{"compound": "CoPt3Ni2Cu6", "space_group": "Pmm2", "system": "+2.4% biaxial strain in the (100) plane", "method": "DFT (PBEsol)", "longest distance from Ni to its first shell of neighbours [Å]": 2.676, "strain normal to the (100) plane [%]": -1.797}
{"compound": "LiAg3", "space_group": "P63/mmc", "system": "+3% biaxial strain in the (0001) plane", "method": "DFT (PBEsol)", "volume [Å³ per atom]": 16.6}
{"compound": "Sn4ZnSe5", "space_group": "I4/mmm, #139", "system": "P = 6 GPa", "method": "DFT (PBEsol)", "change in volume [%]": -9.190}
{"compound": "Ga5Al3Se6S2", "space_group": "P3m1", "system": "-1% biaxial strain in the (0001) plane", "method": "DFT (LDA)", "electron effective mass [electron masses]": 0.57}
{"compound": "CoCu5Sn6", "space_group": "P-3m1, #164", "system": "+2% [1-100] uniaxial strain", "method": "DFT (PBE)", "mean transverse strain [%]": -0.697}
{"compound": "Ga5P2As2Sb", "space_group": "Imm2", "method": "DFT (r2SCAN)", "remark": "without LO-TO splitting", "highest zone-center phonon [cm⁻¹]": 353}
{"compound": "CoCuC2", "space_group": "Amm2, #38", "system": "P = 3 GPa", "method": "DFT (PBE)", "remark": "doubtful: the run may have ended in a false, metastable or unconverged electronic or spin state", "longest distance from C to its first shell of neighbours [Å]": 1.468, "change in volume [%]": -3.879}
{"compound": "MnFeAuAl", "space_group": "F-43m, #216", "method": "DFT (PBE)", "theoretical band gap [eV]": 0.00}
{"compound": "TeSe3", "space_group": "P4/mmm, #123", "system": "+1.6% [001] uniaxial strain", "method": "DFT (LDA)", "remark": "without LO-TO splitting", "highest zone-center phonon [cm⁻¹]": 175}
{"compound": "Ta2Cr3NbC6", "space_group": "Pmmm, #47", "system": "under uniaxial strain of +1.5% in the [010] direction, other dimensions fixed", "method": "LAK", "density of states within about 0.4 eV of the Fermi level [states/eV per atom]": 0.226, "spin polarisation near the Fermi level [%]": 28.36, "largest spin moment on one atom [μB]": 2.613}
{"compound": "cubic SrTiO3", "space_group": "Pm-3m", "system": "+2% uniaxial strain along [110], other dimensions held", "method": "r2SCAN+rVV10", "hole mass (harmonic mean over directions) [m_e]": 1.175, "energy relative to the unstrained cell [meV/atom]": 5.114, "uniaxial stress, positive in tension [GPa]": 6.782}
{"compound": "AgIn", "space_group": "P-6m2, #187", "system": "+2.25% [11-20] uniaxial strain", "method": "DFT (PBE)", "volume [Å³ per atom]": 21.5}
{"compound": "PdCo2", "space_group": "P63/mmc, #194", "method": "DFT (PBEsol)", "density [g/cm³]": 10.16, "mean distance to the nearest neighbour [Å]": 2.417, "lattice constant a [Å]": 4.117, "lattice constant c [Å]": 4.995, "mean distance from the Co site to its first shell of neighbours [Å]": 2.618}
{"compound": "GaAlAsSb", "space_group": "R3m, #160", "method": "r2SCAN+rVV10", "volume [Å³ per atom]": 25.6}
{"compound": "TiPtS3Se", "system": "two-dimensional crystal, at the lattice parameters of SnPtS3Se", "method": "DFT (PBE)", "remark": "doubtful", "electron affinity [eV]": 5.48}
{"compound": "YLuP4C4", "space_group": "P4/m", "method": "DFT (r2SCAN)", "volume [Å³ per atom]": 15.6}
{"compound": "B20 CoGe", "space_group": "P213, #198", "method": "DFT (LDA)", "theoretical band gap [eV]": 0.00, "experiment": "band gap 0 eV (metallic, no gap)"}
{"compound": "Sc5Co2C7", "space_group": "Cmmm", "method": "DFT (PBE)", "magnetic moment [μB per atom]": 0.00}
{"compound": "GeSb2S2Te2", "space_group": "R3m", "system": "+1% biaxial strain in the (0001) plane", "method": "rev-vdW-DF2", "strain normal to the (0001) plane [%]": -1.082}
{"compound": "TaNbS5", "space_group": "I4mm, #107", "method": "SevenNet-0 (machine-learned potential)", "lowest optical phonon at the zone centre (negative if imaginary) [cm⁻¹]": -93.69}
{"compound": "MgGeO2", "space_group": "Cm", "method": "DFT (r2SCAN)", "theoretical smallest direct gap [eV]": 2.287}
{"compound": "CaTe", "space_group": "P63/mmc, #194", "method": "DFT (PBE)", "theoretical band gap [eV]": 1.84, "experiment": "CaTe (Fm-3m): optical gap 4.1 eV"}
{"compound": "Sc2AlInN4", "space_group": "Imma, #74", "system": "P = 9 GPa", "method": "DFT (PBE)", "volume [Å³ per atom]": 10.8}
{"compound": "Ru2Ge3", "space_group": "P-4c2", "system": "+0.75% biaxial strain in the (001) plane", "method": "DFT (r2SCAN)", "strain normal to the (001) plane [%]": -0.636}
{"compound": "LaBiFe2O6", "space_group": "R3, #146", "system": "(0001) biaxial strain, ε = -2%", "method": "DFT (PBE)", "magnetic moment [μB per atom]": 0.00}
{"compound": "ordered WS0.25Se1.75", "space_group": "Pm, #6", "method": "GFN1-xTB (tight binding)", "volume [Å³ per atom]": 18.6}
{"compound": "BiNbSe4", "space_group": "P-4m2, #115", "method": "DFT (PBEsol)", "density [g/cm³]": 6.934, "mean distance to the nearest neighbour [Å]": 2.715, "lattice constant a [Å]": 4.579, "lattice constant c [Å]": 7.056, "mean distance from the Bi site to its 4 nearest neighbours [Å]": 2.857}
{"compound": "ordered Ta0.4Nb0.6N", "space_group": "C2/m, #12", "system": "P = 8 GPa", "method": "DFT (PBEsol)", "volume [Å³ per atom]": 10.3}
{"compound": "In4Se3S", "space_group": "P-6m2", "method": "PET-MAD-S 1.6+D3(BJ) (machine-learned potential)", "volume [Å³ per atom]": 28.5}
{"compound": "ordered ZnS0.5Te0.5", "space_group": "R3m, #160", "method": "MACE-MPA-0 (machine-learned potential)", "lowest optical phonon at the zone centre (negative if imaginary) [cm⁻¹]": 51.53}
{"compound": "Fe2SiO4", "space_group": "Pnma", "method": "PBE+U", "magnetic moment [μB per atom]": 0.00}
{"compound": "MgGeN2", "space_group": "R-3m, #166", "method": "SCAN", "theoretical smallest direct gap [eV]": 3.130, "experiment": "MgGeN2 (Pna21): band gap 4.28 eV (film, optical transmittance)"}